DFT results

We ran r2SCAN+rVV10 on B2NP in P-6m2 and found that its theoretical bandgap energy is 0.00 eV.
We ran GGA-PBE on SiPN3 in Amm2 and found that its lowest optical phonon frequency at Γ (imaginary shown as negative) is 65.73 1/cm, its average electronic part of the relative permittivity is 4.354 and its directionally averaged long-wavelength refractive index is 2.087.
We ran GGA-PBE on CuO in P42/mmc (-2.25% biaxial strain in the (001) plane, other dimensions held) and found that its DOS near EF (about ±0.2 eV) is 0.556 states/eV per atom, its Fermi velocity averaged over the Fermi surface is 2.991 10⁵ m/s, its elastic strain energy is 12.56 meV per atom and its mean in-plane normal stress in the tension-positive convention is -6.860 GPa.
We ran GFN1-xTB (tight binding) on zinc-blende BAs and found that its volume is 13.1 A^3/atom. In experiments on BAs (F-43m), the volume is 13.63 Å³/atom (diffraction).
When TbFe8NiSi2 in I41/amd is calculated with GGA-PBE, the ΔHf is -0.25 eV/atom.
When orthorhombic BiNiO3 is calculated with CHGNet 0.3.0 (machine-learned potential), the incompressibility is 83 GPa.
We ran MACE-MPA-0 (machine-learned potential) on KYZr2O6 in P4/mmm and found that its ΔHf is -3.17 eV/atom.
When wurtzite AlN in P63mc is calculated with GGA-PBE, the theoretical minimum vertical band gap is 4.034 eV. Measurements on it find a band gap of 6.2 eV (2H, direct).